According to r2SCAN meta-GGA, Rb2MnHgCl6 [R-3] (remark: not the ground state) has an average volume per atom of 27.3 A^3/atom. According to DFT (PBEsol), Sc2O3 [R-3c] has an average volume per atom of 11.5 A^3/atom. Experimentally, Sc2O3 (Ia-3) has a volume of 11.96 Å³/atom (diffraction). At the MACE-MPA-0 (machine-learned potential) level, Ta3VCo2 [Fmm2] shows an average volume per atom of 15.0 A^3/atom. At the HSE06 hybrid DFT level, Ta2C [Pnma] shows an average volume per atom of 13.7 A^3/atom. Experimentally, Ta2C (P-3m1) has a volume of 13.77 Å³/atom (293 K, diffraction).